First-principles data

[DFT (PBE)] Sc2Fe21B6 (space group #225): largest local spin magnetic moment μ_spin = 2.550 μ_B
[RPBE] Cd4Sb2O (space group #139): formation enthalpy = -0.21 eV atom⁻¹
[optB88-vdW] Pd2GeSi (space group #51): N(E) within ~0.2 eV of EF = 0.239 states/eV per atom
[TPSS] Cd5S4Se (space group #44) (remark: doubtful: it includes the strain energy of another functional's geometry): formation enthalpy = -0.60 eV atom⁻¹
[r2SCAN+SOC] InAl2As2P (space group #156): volume per atom = 23.8 Å3/atom
[DFT (PBEsol)] Co2PtNiGe8 (space group C2/m), -0.8% biaxial strain in the (001) plane: volume per atom = 15.4 Å3/atom
[DFT (PBEsol)] HfNbVIrO8 (space group Pmmm): magnetic moment = 0.10 μB per atom
[DFT (PBEsol)] cubic BaCl2 (space group #225): calculated band gap = 5.46 eV
[rVV10] AgInTcCl6 (space group R3): calculated band gap = 0.00 eV
[DFT (PBEsol)] Sc6MgCdC2 (space group #225), +3% (001) biaxial strain: D_calc = 3.689 g/cm3, mean nearest-neighbour distance = 2.466 Å, distance from carbon to the closest atom in its first coordination shell = 2.216 Å, maximum distance from C to its first-shell neighbors = 2.338 Å, out-of-plane strain ε⊥ for the (001) orientation = -2.381 %
[DFT-LDA] W4Se5Te3 (space group #156), -1.5% [1-100] uniaxial strain: calculated direct band gap = 1.065 eV
[B3LYP] WSeTe (space group #36) (remark: doubtful: it includes the strain energy of another functional's geometry): E − E(Pnnm ordering) = 21.53 meV atom⁻¹
[DFT (r2SCAN)] Ca2FeAlO5 (space group #46): magnetic moment = 0.00 μB per atom
[DFT (PBE)] CuSO4 (space group #216): volume per atom = 20.6 Å3/atom [experiment: CuSO4 (Pnma): volume = 11.36 Å³/atom (diffraction)]
[Stillinger-Weber (force field)] Zn3S2Te (space group #156), -1% (0001) biaxial strain: volume per atom = 22.7 Å3/atom
[PET-OMat-S (machine-learned potential)] Li12Sc4SO11 (space group Amm2): lowest zone-centre optic mode frequency (negative when imaginary) = -130.8 1/cm